Computed values

monoclinic Sr9Ag2Cd4O14 [C2/m]
functional: HSE06
computed energy band gap: 2.8 eV

cubic Hf4CoAg [F-43m]
functional: r²SCAN
computed energy band gap: 0.0 eV

monoclinic yttrium disulfide [C2/m]
functional: r2SCANh
computed energy band gap: 2.8 eV

trigonal SiAs4Te7 [P-3m1]
functional: HSE06
computed energy band gap: 0.1 eV

cubic MnV2O4 [Fd-3m]
functional: r²SCAN
computed energy band gap: 0.2 eV

α-beryllium sulphate
functional: HSE06
computed energy band gap: 9.1 eV

Mg5Au4Ge [P4/mmm]
functional: r²SCAN
computed energy band gap: 0.0 eV

tetragonal Ba3Ti3O8 [P4/mmm]
functional: r²SCAN
computed energy band gap: 0.0 eV

SbO2(OH) [Fdd2]
functional: HSE06
computed energy band gap: 3.2 eV

Mg3(BO3)2 [Pnnm]
functional: HSE06
computed energy band gap: 7.3 eV

orthorhombic Th3Mg2Zn9 [Immm]
functional: r²SCAN
computed energy band gap: 0.0 eV

BaGe2 [Pnma]
functional: GW (G₀W₀@HSE06)
computed energy band gap: 1.2 eV
observed: band gap 1.0 eV (orthorhombic)

trigonal Ga4V2O9 [P-3c1]
functional: r2SCAN+U
computed energy band gap: 1.0 eV

tetragonal Tl2HgSiSe4 [I-42m]
functional: HSE06
computed energy band gap: 1.4 eV

triclinic Cu2ZnSiTe2Se2 [P1]
functional: DD-r2SCANH with spin-orbit coupling
computed energy band gap: 1.6 eV

orthorhombic Sr2WO5 [Pnma]
functional: G0W0 with spin-orbit coupling
computed energy band gap: 4.0 eV
observed: Sr2WO5 (Pna21): band gap 4.0 eV (powder, UV-vis diffuse reflectance)

orthorhombic Mg2BiN [Imma]
functional: HSE06 with spin-orbit coupling
computed energy band gap: 0.0 eV

monoclinic C9H11O2N3S [Cc]
functional: HSE06
computed energy band gap: 3.4 eV

orthorhombic BeAl2SiN4 [Pmn21]
functional: HSE06
computed energy band gap: 6.4 eV

ZrFe6Ga6 [Immm]
functional: r²SCAN
computed energy band gap: 0.0 eV

cubic GeV4Se4S4 [F-43m]
functional: HSE06
computed energy band gap: 0.7 eV

Tl3SiTe3 [P-1]
functional: G0W0 with spin-orbit coupling
computed energy band gap: 1.5 eV

orthorhombic LiCaPaF8 [Pmmm]
functional: HSE06
computed energy band gap: 6.4 eV

Ni5O8 [R-3m]
functional: HSE06
computed energy band gap: 2.1 eV